First-principles data

According to r2SCAN meta-GGA, Au7Rh (#225) has an electronic density of states near the Fermi level (within about 0.2 eV) of 0.521 states/eV per atom.
According to DD-RSH-CAM, Ga2SiS (#122) (+2% strain along [100], no Poisson relaxation) has a theoretical smallest direct gap of 2.072 eV.
At the PBEsol+DMFT level, TiV2WN4 (#156) shows a maximum dynamically screened moment of a d shell in the paramagnetic state of 0.140 μ_B, a maximum equal-time d-shell moment of 1.692 μ_B and a m*/m_band of 1.192.
According to r2SCAN meta-GGA, PbCdSnS3 (P3m1) (+0.75% biaxial strain in the (0001) plane) has a lowest zone-centre optic mode frequency (negative when imaginary) of 31.75 cm⁻¹.
According to DFT (PBEsol), TaNb5AsSb5 (#44) has a ΔE_f of -0.26 eV atom⁻¹.
At the evGW0@r²SCAN level, 15R-ZnS (R3m) shows a theoretical smallest direct gap of 3.770 eV. Measurements on ZnS (sphalerite, F-43m) find a band gap of 3.6 eV (at Γ).
At the r2SCAN meta-GGA level, Au2ZnGeTe4 (#121) shows an electronic density of states near the Fermi level (within about 0.2 eV) of 0.144 states/eV per atom.
According to PET-OMat-S+D3(BJ) (machine-learned potential), Al3PAs2 (#25) has a bulk modulus of 78 GPa.
According to DFT (PBEsol), Nb2WMoC4 (#156) (remark: without LO-TO splitting) has a highest phonon wavenumber at q = 0 (without LO–TO splitting) of 723 cm⁻¹.
According to DFT (PBEsol), scheelite-type LuVO4 (#88) (+2.4% (110) biaxial strain) has an E_strain of 9.129 meV atom⁻¹ and a half-trace of the in-plane stress tensor (compression negative) of 5.421 GPa.
According to MACE-MPA-0 (machine-learned potential), TlAlS2 (#15) (remark: doubtful: it relaxed to a cell whose proportions differ from the given one's by over 8%) has a ΔE_f of -0.89 eV atom⁻¹.
At the PBEsol+SOC level, Si3GeSn2 (#119) (+1% (001) biaxial strain) shows a volume of 25.5 Å^3/atom.
At the r2SCAN meta-GGA level, LuScZnIn (#139) shows an electronic density of states near the Fermi level (within about 0.4 eV) of 0.585 states/eV per atom, a highest Γ-point phonon frequency of the simulation cell of 207.7 cm⁻¹ and a ΔH_mix relative to Sc2ZnIn (P4/mmm) and Lu2ZnIn (P4/mmm) of 5.796 meV atom⁻¹.
At the HSE06 hybrid DFT level, Pt5Au (#123) (remark: without LO-TO splitting) shows a highest phonon wavenumber at q = 0 (without LO–TO splitting) of 194 cm⁻¹.
At the HSE06 hybrid DFT level, Ta4Cr (I4/m) shows an electronic density of states near the Fermi level (within about 0.2 eV) of 0.778 states/eV per atom.
At the PBEsol+DMFT level, NiSi2 (Fm-3m) (+4.5% shear strain between [110] and [001]) shows a maximum dynamically screened moment of a d shell in the paramagnetic state of 0.016 μ_B, a maximum equal-time d-shell moment of 0.974 μ_B and a m*/m_band of 1.062.
According to r²SCAN+rVV10, HfZrTiS6 (#156) (remark: doubtful: it includes the strain energy of another functional's geometry) has a ΔE_f of -1.75 eV atom⁻¹.
At the B3LYP level, beta-PbO2 (+1% (110) biaxial strain) shows a volume of 14.7 Å^3/atom. Measurements on unstrained PbO2 (P42/mnm) find a volume of 13.88 Å³/atom (diffraction).
According to rVV10, CdI2-type VTe2 (remark: without LO-TO splitting) has a highest phonon wavenumber at q = 0 (without LO–TO splitting) of 248 cm⁻¹.
According to DFT (PBEsol), ordered Ga0.5Al0.5P (#11) has a volume of 20.6 Å^3/atom.
At the DFT (PBEsol) level, Au2GeO3 (#9) shows an electron effective mass of 0.71 m0.
At the r2SCAN meta-GGA level, YGaF6 (#225) (+2% (001) biaxial strain) (remark: without LO-TO splitting) shows a highest phonon wavenumber at q = 0 (without LO–TO splitting) of 622 cm⁻¹.
At the r2SCAN meta-GGA level, PbSi2Ge2 (Cm) shows an average distance from the Pb site to its 4 nearest neighbors of 2.673 Å.
According to vdW-DF3-opt1, LaInF6 (Fm-3m) (+2% biaxial strain in the (001) plane, other dimensions held) has a theoretical electronic band gap of 5.66 eV.
According to rVV10, Zn2MnI6 (#162) (remark: without LO-TO splitting) has a highest phonon wavenumber at q = 0 (without LO–TO splitting) of 157 cm⁻¹.
At the HSE06+D3(BJ) level, Sn3PtS4Se4 (P3m1) shows a theoretical smallest direct gap of 1.751 eV.
At the DFT (PBEsol) level, CuSiSbS (R3m) (remark: without LO-TO splitting) shows a highest phonon wavenumber at q = 0 (without LO–TO splitting) of 527 cm⁻¹.
At the HSE06+D3(BJ) level, NSe2O (#2) shows a volume of 19.0 Å^3/atom.
At the rVV10 level, Nb3MoS8 (#160) (-1.5% (0001) biaxial strain) shows a lowest zone-centre optic mode frequency (negative when imaginary) of 75.82 cm⁻¹.
According to r2SCAN meta-GGA, CuInS2 (#31) has a ΔE_f of -0.59 eV atom⁻¹. Experiment gives CuInS2 (I-42d) a formation enthalpy of -221.7 kJ/mol.
According to DFT-LDA, half-Heusler TiIrAs has a hole conductivity effective mass (directional harmonic mean) of 0.437 m0, a Voigt–Reuss–Hill shear modulus of 67.63 GPa, an E_VRH of 182.0 GPa, a C11 of 262.4 GPa and a C12 of 163.9 GPa.
According to r2SCAN meta-GGA, AgTeF6 (Fm-3m) (+2.4% biaxial strain in the (111) plane, other dimensions held) has a ⟨d_NN⟩ of 2.038 Å, a distance from fluorine to the closest atom in its first coordination shell of 1.989 Å and a maximum distance from F to its first-shell neighbors of 1.989 Å.